Calculated properties

| Crystal | Space group | experiment | Method | Atomic volume [Å³ per atom] |
|---|---|---|---|---|
| PtHfTeSe6 | P2/m | - | r2SCAN+rVV10 | 24.9 |
| SrCuC | P-1 | - | r²SCAN | 18.6 |
| monoclinic Y$_{6}$O$_{10}$ | C2/m | - | r2SCANh | 13.2 |
| tetragonal Ga$_{3}$AuO$_{6}$ | P4/mbm | - | r²SCAN | 11.5 |
| monoclinic W$_{2}$InN$_{5}$ | Cc | - | r²SCAN | 13.4 |
| B4 magnesium oxide | - | MgO (Fm-3m): volume 9.34 Å³/atom (diffraction) | r2SCAN+U | 11.8 |
| tetragonal Ta$_{6}$GeBi | P4/nmm | - | r²SCAN | 19.4 |
| tetragonal Al$_{2}$RhNiMn | I4mm | - | r²SCAN | 13.0 |